## TiZrSrBaO$_{6}$ (Pmmm)
r2SCAN results
energy of formation: -3.53 eV per atom

## BiAgO$_{2}$ (Pmc2$_{1}$)
PBE results
remark: doubtful
energy of formation: -0.69 eV per atom

## W2Mo (C2/m)
SevenNet-l3i5 (machine-learned potential) results
energy of formation: -0.03 eV per atom

## tetragonal Al$_{3}$Zr
r2SCAN results
energy of formation: -0.53 eV per atom
observed: formation enthalpy = -0.535 eV per atom (at 298 K, by solution calorimetry)

## PdBi (P6$_{3}$/mmc)
rVV10 results
remark: doubtful: it includes the strain energy of another functional's geometry
energy of formation: -0.22 eV per atom

## GaInAlPSb$_{2}$ (C222$_{1}$)
r²SCAN+rVV10 results
remark: doubtful: it includes the strain energy of another functional's geometry
energy of formation: -0.28 eV per atom

## pyrochlore Hf$_{2}$La$_{2}$O$_{7}$ (Fd$\bar{3}$m)
revPBE results
remark: doubtful: it includes the strain energy of another functional's geometry
energy of formation: -3.57 eV per atom

## Mo$_{2}$TaTiSi$_{8}$ (C222)
PBEsol results
energy of formation: -0.55 eV per atom

## portlandite (CaH$_{2}$O$_{2}$), two-dimensional (2D) nanosheet, 1 layer
optB86b-vdW results
remark: doubtful: it includes the strain energy of another functional's geometry
energy of formation: -1.95 eV per atom

## Ca2Mg2CdCuS6 (P31m)
BLYP results
energy of formation: -1.30 eV per atom

## corundum-type Ti2O3 (R-3c)
LDA results
remark: doubtful: it includes the strain energy of another functional's geometry
energy of formation: -3.41 eV per atom
observed: formation enthalpy = -1518 kJ/mol (298 K)

## In$_{4}$Ag$_{2}$LiNaS$_{8}$ (C2)
PBE results
remark: doubtful: it includes the strain energy of another functional's geometry
energy of formation: -0.65 eV per atom